Computed values

Within HSE06@PBE, a sheet of GaS [R-3m] (3 layers) is found to have a computed band-gap energy of 2.63 eV. In experiments on GaS (3-layer polytype, R-3m), the band gap is 2.55 eV (film, room-temperature photoluminescence). Within GGA-PBE, the (110) surface of K [Im-3m] (3.7 Å film) is found to have a density of electronic states g(E) within roughly 0.2 eV on either side of the Fermi level of 0.769 states/eV per atom. A neutral N vacancy (site 3 of 4) in GeSi2N4 [#160] (28-atom cell) was studied in RPBE, where its computed largest energy gap near the Fermi level equals 0.785 eV and its computed E_gap (HOMO-LUMO) equals 0.000 eV. CoNi3Si8 [#221] was studied in GGA-PBE, where its average volume per atom equals 13.2 Å3/atom. Within SCAN, substitutional Ga on the Ge site (site 1 of 2) in Ge3Si3N8 [#5] (1 in 6) (remark: doubtful: it includes the strain energy of another functional's geometry) is found to have a substitutional energy of 0.80 eV. calcium digermanide [#164] was studied in HSE06 hybrid DFT, where its computed band-gap energy equals 0.00 eV. Within r2SCAN meta-GGA, In3Sn [#65] is found to have a density of electronic states g(E) within roughly 0.4 eV on either side of the Fermi level of 0.432 states/eV per atom. Substitutional Ta on the Hf site in Al4Hf2C5 [#12] (1 in 6) was studied in GGA-PBE, where its density of electronic states g(E) within roughly 0.4 eV on either side of the Fermi level equals 0.144 states/eV per atom. The (100) facet of Al5P2As3 [#44] (4.0 Å film) was studied in PBE+D4 (remark: doubtful: it includes the strain energy of another functional's geometry), where its surface formation energy equals 0.88 J/m2. Within GGA-PBEsol, the (010) facet of Ta2GeSi3 [#38] (4.6 Å film) is found to have a density of electronic states g(E) within roughly 0.2 eV on either side of the Fermi level of 0.595 states/eV per atom. Within GGA-PBE, substitutional Cd on the Fe site (site 1 of 2) in LaBiFe2O6 [#146] (1 in 6) is found to have a lattice parameter along the a axis of 5.648 Å, a unit cell dimension c of 14.15 Å, a mean dopant-site bond length (CN = 6) of 2.274 Å and a relative change in volume per atom of 3.737 %. Within GGA-PBEsol, Ge substituting for Si (site 3 of 4) in Pt3PdSi4 [Pm] (1 in 16) is found to have a density of electronic states g(E) within roughly 0.4 eV on either side of the Fermi level of 0.247 states/eV per atom. A neutral Si-on-Sn antisite (next to 1 Si and 3 Sn) in Sn3Si5 [P1] (32-atom cell) was studied in r2SCAN meta-GGA, where its density of electronic states g(E) within roughly 0.4 eV on either side of the Fermi level equals 0.100 states/eV per atom. Within revPBE, the (11-20) surface of nickeline (NiAs) [P63/mmc] (5.5 Å film) (remark: doubtful: it includes the strain energy of another functional's geometry) is found to have a surface formation energy of 0.99 J/m2. Within GFN1-xTB (tight binding), beta-tin is found to have an average volume per atom of 22.2 Å3/atom. Experimentally, it has a volume of 27.06 Å³/atom (298 K, diffraction). Substitutional Pb on the Li site (next to 4 Bi and 4 Li) in cubic lithium bismuthide (1 in 24) was studied in SevenNet-0 (machine-learned potential), where its substitutional energy equals 1.44 eV.